First-principles data

| Formula | Symmetry | System | expt. | Theory | Remark | Cell volume per atom [Å^3/atom] |
|---|---|---|---|---|---|---|
| trigonal Hg3 Rb5 | P3m1 | - | - | PET-OMAD-S (machine-learned potential) | - | 58.7 |
| tetragonal Cs2 F4 Hg1 | I4/mmm | - | - | MACE-MPA-0 (machine-learned potential) | - | 23.5 |
| tetragonal Ir1 Mn2 Pd1 | P4/mmm | - | - | DFT-PBE | - | 14.1 |
| AuCu2Sn | Pmmn | - | - | PET-OMat-S (machine-learned potential) | - | 16.2 |
| orthorhombic Cu1 Pt3 | Pmmm | -2.4% uniaxial strain along [001] | - | MACE-MPA-0 (machine-learned potential) | - | 14.7 |
| monoclinic Co2 Ga1 Li1 O4 | C2/m | +1% biaxial strain in the (001) plane | - | DFT-PBEsol | - | 9.5 |
| orthorhombic ordered MoS1.5Se0.5 | Pmm2 | - | - | GFN1-xTB (tight binding) | doubtful: it relaxed to a cell whose proportions differ from the given one's by over 8% | 18.5 |
| simple cubic germanium | - | - | Ge (Fd-3m): volume 22.64 Å³/atom (298 K, diffraction) | PET-OMat-S (machine-learned potential) | - | 19.7 |
| InGaAs2 | P3m1 | - | - | MACE-MPA-0 (machine-learned potential) | - | 26.9 |
| orthorhombic La1 Ni1 O4 Sr1 | Cmcm | - | - | PBE+U | - | 13.3 |
| MnSnO4 | Cmmm | - | - | LDA+U | - | 10.6 |
| anatase titanium dioxide | I41/amd | -1.5% biaxial strain in the (100) plane | unstrained TiO2 (I41/amd): volume 11.17 Å³/atom (diffraction) | PET-OMAD-S (machine-learned potential) | - | 11.1 |
| tetragonal Mg1 O2 Sn1 | P4mm | - | - | DFT (LDA) | - | 16.8 |
| monoclinic Ge1 Si1 Sn1 | Cm | +2.4% biaxial strain in the (100) plane | - | GFN1-xTB (tight binding) | - | 26.2 |
| trigonal ordered In0.5Ga1.5BSb3 | P3m1 | - | - | DFT-PBEsol | - | 25.7 |
| tetragonal Hf1 N3 Ti2 | I4/mmm | - | - | PET-MAD-S 1.6 (machine-learned potential) | - | 10.4 |
| monoclinic Br4 Cu1 In1 | P2/m | - | - | r2SCAN+D4 | - | 26.9 |
| tetragonal C2 Hf1 Ta1 | P4/mmm | - | - | revPBE | - | 12.0 |
| orthorhombic ordered Sn0.5Si0.5O2 | Cmmm | -1.5% biaxial strain in the (001) plane | - | DFT-PBEsol | - | 9.8 |
| rhombohedral C1 Ge1 Si2 | R3m | -1.5% uniaxial strain along [0001] | - | PET-OMat-S (machine-learned potential) | - | 15.3 |
| cubic Cr1 Li1 Ru2 | Fm-3m | - | - | DFT-PBEsol | - | 12.0 |
| monoclinic ordered Ge0.5Si0.5O2 | Cc | -1% biaxial strain in the (100) plane | - | DFT-PBEsol | - | 14.8 |
| hexagonal Ge2 Mo1 Ti1 | P-6m2 | - | - | DFT (LDA) | - | 15.2 |
| high-temperature clinoenstatite (MgSiO3) | C2/c | +1% uniaxial strain along [001] | unstrained MgSiO3 (Pbca): volume 10.42 Å³/atom (diffraction) | PET-MAD-S 1.6 (machine-learned potential) | - | 10.8 |